Re₆PbGeC₂ in P4/mmm, tetragonal by PET-OMat-S (machine-learned potential) → enthalpy of formation 0.65 eV per atom
TiSnTaS₆, two-dimensional structure, both in-plane lattice constants changed by +2.4% by PET-MAD-S 1.6 (machine-learned potential) → energy difference ΔE with respect to the unstrained lattice 9.535 meV per atom, mean in-plane stress (σxx + σyy)/2 (negative in compression) 1.571 N/m
Mn₂Sb₂O₅ in P3̄m1, trigonal by PBEsol → net magnetization 1.11 μB/atom
Ge2SSe, sheet, +4% biaxial strain in its plane by HSEsol → calculated bandgap energy 1.83 eV
HfNi₆Ge₃Si₃ in P6̄m2, hexagonal, -1.5% (0001) biaxial strain by PBEsol → unit-cell edge length a 4.891 angstrom, c lattice constant 7.725 angstrom, crystal density 8.640 g cm⁻³, mean nearest-neighbour distance 2.408 angstrom, distance from silicon to the closest atom in its first coordination shell 2.368 angstrom, longest Si bond length in the first coordination shell 2.642 angstrom
LuNiZn in Pnma, orthorhombic by PBE → unit-cell edge length a 6.652 angstrom, unit-cell edge length b 3.862 angstrom, c lattice constant 7.908 angstrom
MgPd3 in Cmmm, -3.6% uniaxial strain along [001] by PBE → longest Mg bond length in the first coordination shell 2.852 angstrom, average strain perpendicular to the loading direction 1.359 %
silver antimony diselenide in P3m1, trigonal, P = 4 GPa by PBEsol → cell volume per atom 26.6 Å³/atom
Y₂InN₃ in P3̄m1, trigonal by PET-OMat-S (machine-learned potential) → enthalpy of formation -1.12 eV per atom
MgCr₆Al₂GaAs₃ in P6̄m2, hexagonal, -1% (0001) biaxial strain by PBE → mean density of states in a window of roughly ±0.4 eV centred on EF 0.694 states/eV per atom, energy difference ΔE with respect to the unstrained lattice 3.366 meV per atom, average in-plane normal stress (+ tensile, − compressive) -3.786 GPa
4H-zinc monosulfide in P6₃mc, hexagonal, initial space group P63mc, form 2 by Stillinger-Weber (force field) → stiffness matrix element C44 20.59 GPa, energy relative to the P63mc (form 1) phase 0.00 meV per atom
GeGa₂Te₄ in R3̄m, rhombohedral by r2SCAN+D3(BJ) → mean density of states in a window of roughly ±0.2 eV centred on EF 0.408 states/eV per atom
AlBN2 in P3m1, -3.6% biaxial strain in the (0001) plane by GW (G0W0@PBE) → calculated bandgap energy 4.99 eV
AlGa₂N₃ in Imm2, orthorhombic, +0.5% (001) biaxial strain by PBE0@PBE → calculated min. direct gap 4.402 eV [observed: AlGa2N3 (alloy, P63mc): band gap = 4.09 eV (film, photoluminescence peak)]
RuNiGa₂ in P4/mmm, tetragonal by LDA → θD from the mean sound velocity 425.0 K
PbAl₂ZrO₆ in R32, rhombohedral by PBE (remark: doubtful) → effective mass of electrons 1.93 m₀
ordered Ge₂.₅Si₀.₅N₄ in F4̄3m, cubic, -2% (001) biaxial strain by PBE → effective mass of electrons 0.38 m₀
ordered AlP₀.₈As₀.₂ in I4̄, tetragonal, -3% (001) biaxial strain by PBE → calculated min. direct gap 1.602 eV
SrPd₂AsP in I4mm, tetragonal by PET-MAD-S 1.6 (machine-learned potential) → stiffness matrix element C44 44.48 GPa, ν_VRH 0.298, longitudinal sound velocity vl (polycrystalline) 4.355 km s⁻¹, aggregate shear-wave velocity VS 2.337 km s⁻¹, θD from the mean sound velocity 292.2 K
CdZn3S4 in P3m1, +0.75% biaxial strain in the (10-10) plane by Stillinger-Weber (force field) → cell volume per atom 21.1 Å³/atom
TeMoO₆ in P4/mbm, tetragonal, P = 20 GPa by PBE → effective mass of electrons 0.16 m₀
shandite-type Pd₃Pb₂S₂ by SCAN (remark: doubtful: it includes the strain energy of another functional's geometry) → enthalpy of formation -0.49 eV per atom
HfSTe, two-dimensional structure by PBEsol → unit-cell edge length a 3.734 angstrom, mean nearest-neighbour distance 2.639 angstrom, vertical distance between the top and bottom atoms 3.209 angstrom, distance from sulfur to the closest atom in its first coordination shell 2.520 angstrom, longest S bond length in the first coordination shell 2.520 angstrom
molybdenum(IV) selenide, two-dimensional structure, constrained to the NbSe₂ lattice by PBEsol → CBM depth below vacuum 4.44 eV
CdZnSSe in P3m1, trigonal by revPBE (remark: doubtful: it includes the strain energy of another functional's geometry) → enthalpy of formation -0.64 eV per atom
gallium monosulfide, two-dimensional structure by PBEsol+D3 (remark: without LO-TO splitting) → highest-frequency Γ mode without LO–TO splitting 375 cm⁻¹
spinel cadmium indium selenide in Fd3̄m, cubic by PBE → cell volume per atom 27.7 Å³/atom
ordered NbAs₀.₂₅P₀.₇₅ in C2, monoclinic, +1.5% (001) biaxial strain by PET-OMAD-S (machine-learned potential) → energy difference ΔE with respect to the unstrained lattice 8.164 meV per atom, average in-plane normal stress (+ tensile, − compressive) 5.275 GPa
TiW in Pm3̄m, cubic, ε = +2.4% along [111], all other strain components zero by SevenNet-0 (machine-learned potential) → min. optical phonon freq. at Γ (imag. as negative) 147.9 cm⁻¹
ordered Mg₀.₅Zn₀.₅O in P3m1, trigonal, -2.4% (0001) biaxial strain by PBEsol → effective mass of electrons 0.26 m₀
YTlTe2 in I4/mcm, on the lattice of ScTlTe2 by PBE0 → calculated bandgap energy 1.88 eV
Hf₅NbC₃N₃ in P3m1, trigonal by PBE → cell volume per atom 11.9 Å³/atom